First-principles data

Task: estimate the DFT (PBE) result for Mn1 Ni8 Sb1 (P4/m).
Answer: volume 11.9 Å³/atom

Task: estimate the r2SCAN meta-GGA result for 12R-Ba4Mn3NbO12.
Answer: volume 13.0 Å³/atom

Q: What does r2SCAN meta-GGA give for Au1 Bi1 Na2 (Cmcm)?
A: The volume is 26.7 Å³/atom.

Q: What does r2SCAN meta-GGA give for K1 Mn1 Ni1 S2 (P4/nmm)?
A: The volume is 19.6 Å³/atom.

As measured, Al3 Ge2 Ni1 Y3 (P-62m) has a volume of 19.31 Å³/atom (diffraction).
Task: estimate the r2SCAN meta-GGA result for Al3 Ge2 Ni1 Y3 (P-62m).
Answer: volume 19.3 Å³/atom

Task: estimate the DFT (PBE) result for TlAlTe2 (I4/mcm).
Answer: volume 32.5 Å³/atom

Q: What does r2SCANh give for Cu2 Ga1 I1 Te2 (I-4m2)?
A: The volume is 27.4 Å³/atom.

Q: What does r2SCAN+rVV10 give for Ba2 C6 Ni3 (P-3m1)?
A: The volume is 14.9 Å³/atom.